Calculated properties

* LaIr3 (R-3m), biaxially strained by -1.6% in the (0001) plane: PBEsol lattice parameter along the a axis 5.260 angstrom, cell length c 26.69 angstrom, crystal density 16.72 g cm⁻³, mean nearest-neighbor separation 2.733 angstrom, shortest Ir–X distance (X in the first shell) 2.607 angstrom, longest center-to-vertex distance in the Ir coordination polyhedron 2.756 angstrom [measured: unstrained LaIr3 (rhombohedral PuNi3 type, R-3m): a = 5.32, c = 26.34 Å (hexagonal setting, diffraction)]
* Zn3Ga2O6 (R3m): TPSS directionally averaged hole effective mass (harmonic mean) 0.905 mₑ
* CuSn2ZnO4 (P4mm): LDA (remark: doubtful: it includes the strain energy of another functional's geometry) enthalpy of formation -1.24 eV per atom
* BaSrHfSnO6 (Pmmm): PBE (remark: doubtful) directionally averaged hole effective mass (harmonic mean) 1.197 mₑ
* ordered Ga0.5Al0.5P0.5Sb0.5 (I2_12_12_1): SevenNet-0+D3(BJ) (machine-learned potential) volume per atom 24.0 A^3/atom
* ordered PbZr0.5Ti0.5O3 (I4mm): PBEsol lattice parameter along the a axis 5.663 angstrom, cell length c 8.313 angstrom, crystal density 8.090 g cm⁻³, mean nearest-neighbor separation 2.046 angstrom
* Ti6CN5 (P-3m1): PET-MAD-S 1.6 (machine-learned potential) enthalpy of formation -1.85 eV per atom
* wurtzite BeO (P63mc), +1.6% biaxial strain in the (10-10) plane: revPBE+D3(BJ) volume per atom 7.0 A^3/atom [measured: unstrained BeO (P63mc): volume 6.90 Å³/atom (diffraction)]
* ordered Ta0.75Nb0.25C (P3m1), keeping the Ta3NbN4 lattice: r2SCAN mean nearest-neighbor separation 2.042 angstrom, ⟨d⟩ from the C site to its 4 NNs 2.058 angstrom
* ZrNb5CN5 (P4mm), +0.8% strain applied along the [001] axis: MACE-MPA-0 (machine-learned potential) E_strained − E_unstrained 0.727 meV per atom, stress along the uniaxial loading direction (positive for tension) 2.496 GPa
* ordered Sn0.25Ge0.75 (P-3m1), +4.5% (0001) biaxial strain, out-of-plane dimension fixed: PBEsol mean nearest-neighbor separation 2.549 angstrom, shortest Ge–X distance (X in the first shell) 2.487 angstrom, longest center-to-vertex distance in the Ge coordination polyhedron 2.671 angstrom
* VAlSe3 (R32): PBE (remark: doubtful: it includes the strain energy of another functional's geometry) enthalpy of formation -0.70 eV per atom
* wurtzite GaN (P6_3mc), -2.4% strain applied along the [1-100] axis: GW (G0W0@PBEsol) calculated bandgap 3.10 eV [measured: unstrained GaN (hexagonal, P63mc): band gap 3.44 eV (298 K)]
* GaBP2 (P-4m2): GW (G0W0@PBE) calculated smallest valence-to-conduction band gap at the same k-point 1.433 eV
* face-centered cubic Au: PBEsol DOS near EF (about ±0.2 eV) 0.284 states/eV per atom, mean carrier speed at the Fermi energy 13.37 10⁵ m/s, melting point 1069 K [measured: melting point 1063 °C (ccp)]
* TaNbMo2P4 (Amm2), +3% biaxial strain in the (001) plane: AM05 DOS near EF (about ±0.2 eV) 0.507 states/eV per atom
* ordered W0.75Mo0.25S0.5Se1.5 (P3m1), +2.4% strain applied along the [11-20] axis: r2SCAN+rVV10 (remark: doubtful) CBM effective mass 0.56 mₑ
* RbLaS2 (R-3m), biaxially strained by -2% in the (0001) plane: HSE06@PBE calculated bandgap 3.45 eV [measured: RbLaS2 (R-3m): band gap 3.84 eV (doped, band edge in photoluminescence excitation)]
* ordered Zr0.5Ti0.5TaSi (Amm2), at a pressure of 9 GPa: LDA calculated bandgap 0.00 eV
* GeCo (Pm-3m): SCAN volume per atom 12.1 A^3/atom
* rock-salt AgBr (Fm-3m), at 4 GPa: r2SCAN volume per atom 22.5 A^3/atom [measured: AgBr (Fm-3m) at ambient pressure: volume 24.07 Å³/atom (diffraction)]
* ordered La5Ge1.5Si1.5 (P-62m), keeping the Y10Ge3Si3 lattice: PBE DOS near EF (about ±0.4 eV) 0.912 states/eV per atom
* ordered AlAs0.5Sb0.5 (R3m): GW (G0W0@PBE) calculated smallest valence-to-conduction band gap at the same k-point 1.275 eV
* CuSbCl4 (C2/m): PBE+D3(BJ) CBM effective mass 0.71 mₑ